Computed values

We ran DFT-HSE06 on LaCu<sub>4</sub>In [F-43m, no. 216] and found that its calculated maximum gap around the Fermi energy is 0.372 eV and its calculated energy of the lowest unoccupied state relative to the highest occupied state is 0.372 eV. We ran DFT (LDA) on alpha-MoO3 [Pnma] and found that its calculated maximum gap around the Fermi energy is 1.956 eV and its calculated energy of the lowest unoccupied state relative to the highest occupied state is 1.956 eV. In the lab, it shows a band gap of 2.9 eV (crystalline). When vanadium-site In (In<sub>V</sub>) in Ta<sub>2</sub>VO<sub>6</sub> [P4<sub>2</sub>/mnm, no. 136] (1 in 4) is calculated with DFT-HSE06 (remark: not the ground state; doubtful: the moment doesn't fit the electron count, so bands are partly filled on this k-mesh), the calculated maximum gap around the Fermi energy is 1.149 eV, the calculated energy of the lowest unoccupied state relative to the highest occupied state is 0.000 eV, the cell spin magnetic moment is 9.748 Bohr magnetons and the largest on-site spin moment is 2.567 Bohr magnetons. We ran HISS on Sc-site In (In<sub>Sc</sub>) (site 2 of 2) in Sc<sub>2</sub>AlN<sub>3</sub> [Pmmn, no. 59] (1 in 16) and found that its calculated maximum gap around the Fermi energy is 2.221 eV and its calculated energy of the lowest unoccupied state relative to the highest occupied state is 2.221 eV. We ran r2SCAN+D3(BJ) on Se-site Te (Te<sub>Se</sub>) (site 3 of 6) in HfPt<sub>4</sub>S<sub>4</sub>Se<sub>6</sub> [Cm, no. 8] (1 in 12) and found that its calculated maximum gap around the Fermi energy is 0.523 eV and its calculated energy of the lowest unoccupied state relative to the highest occupied state is 0.523 eV. When Te-site Ga (Ga<sub>Te</sub>) in TeSe<sub>2</sub> [C2, no. 5] (1 in 8) is calculated with HSE06+D3(BJ), the calculated maximum gap around the Fermi energy is 0.654 eV and the calculated energy of the lowest unoccupied state relative to the highest occupied state is 0.000 eV. When K2P3 [Fmmm] is calculated with rSCAN, the calculated maximum gap around the Fermi energy is 0.940 eV and the calculated energy of the lowest unoccupied state relative to the highest occupied state is 0.940 eV. We ran TM on spinel CdIn<sub>2</sub>Se<sub>4</sub> and found that its calculated maximum gap around the Fermi energy is 0.555 eV and its calculated energy of the lowest unoccupied state relative to the highest occupied state is 0.555 eV. Experiment gives CdIn2Se4 (P-42m) a band gap of 1.55 eV (photocurrent spectral response in a photoelectrochemical cell).